First-principles data

Task: estimate the vdW-DF-C09 result for LuFe₆Ge₃Si₃ [P6̄m2] (remark: doubtful: it includes the strain energy of another functional's geometry).
Answer: E_f -0.44 eV/atom

Task: estimate the PET-OMAD-S (machine-learned potential) result for Li₁₃Sn₅ [P3̄m1].
Answer: E_f -0.43 eV/atom

Task: estimate the DFT (r2SCAN) result for thallium lead iodide (TlPbI₃) [Cmcm].
Answer: E_f -0.91 eV/atom

Task: estimate the DFT-PBEsol result for Cd₄TeSeS₂ [Cm].
Answer: E_f -0.52 eV/atom

Task: estimate the DFT (r2SCAN) result for TaNb₂P₃ [C2/m].
Answer: E_f -0.66 eV/atom

Task: estimate the DFT-PBEsol result for TaSbO₅ [Pm].
Answer: E_f -2.05 eV/atom

Task: estimate the PET-OMat-S (machine-learned potential) result for GeAs2S2Te2 [Imm2].
Answer: E_f 0.04 eV/atom

Q: What does DFT (r2SCAN) give for Na₄BaCS [P6̄m2] (remark: doubtful: it includes the strain energy of another functional's geometry)?
A: The E_f is 0.03 eV/atom.

Task: estimate the DFT-PBE result for HfZrAu₂Al₂ [P6̄2m] (remark: doubtful: it includes the strain energy of another functional's geometry).
Answer: E_f -0.60 eV/atom

Task: estimate the vdW-DF-C09 result for TaNb2SbO10 [Pm].
Answer: E_f -2.44 eV/atom

Q: What does DFT-PBE give for Nd₃Ni₁₃B₂ [P6/mmm]?
A: The E_f is -0.37 eV/atom.

Task: estimate the DFT-PBE result for HfZrO4 [Pc].
Answer: E_f -3.46 eV/atom

Q: What does rVV10 give for Ga₂NCl [P6̄m2]?
A: The E_f is -0.40 eV/atom.

Task: estimate the SevenNet-l3i5 (machine-learned potential) result for ScBN₂ [P6̄m2] (remark: doubtful: it includes the strain energy of another functional's geometry).
Answer: E_f 0.05 eV/atom

Q: What does LAK give for NiSi [P63/mmc] (remark: doubtful: it includes the strain energy of another functional's geometry)?
A: The E_f is 0.17 eV/atom.
Experiment gives NiSi (Pnma) a formation enthalpy of -86.3 kJ/mol.

Task: estimate the SCAN result for CrFeB₈ [P2/m] (remark: doubtful: it includes the strain energy of another functional's geometry).
Answer: E_f -0.20 eV/atom

Q: What does MACE-MPA-0 (machine-learned potential) give for zirconium silicate (ZrSiO₄) [P2]?
A: The E_f is -3.09 eV/atom.
In experiments on ZrSiO4 (zircon, I41/amd), the formation enthalpy is -2033.4 kJ/mol.

Task: estimate the SevenNet-0 (machine-learned potential) result for GaAlN₂ [R3m].
Answer: E_f -0.98 eV/atom

Q: What does DFT (LDA) give for BaCa₂Bi₂ [Cmc2₁] (remark: doubtful: it includes the strain energy of another functional's geometry)?
A: The E_f is -0.98 eV/atom.

Task: estimate the DFT-PBE result for La2Au4AgGa [R-3m].
Answer: E_f -0.62 eV/atom

Task: estimate the DFT (r2SCAN) result for FePdB2 [Amm2] (remark: doubtful: it includes the strain energy of another functional's geometry).
Answer: E_f -0.05 eV/atom

Task: estimate the DFT-PBEsol result for LuYTi₂O₆ [P4/mmm] (remark: doubtful: it includes the strain energy of another functional's geometry).
Answer: E_f -3.13 eV/atom

Q: What does r²SCAN+SOC give for ThSi2 [Fm-3m]?
A: The E_f is 0.24 eV/atom.
When ThSi2 (phase not stated) is measured, the formation enthalpy is -170.8 kJ/mol (298 K).

Q: What does DFT-PBE give for AgBiNCl [R3m] (remark: doubtful: it includes the strain energy of another functional's geometry)?
A: The E_f is 0.24 eV/atom.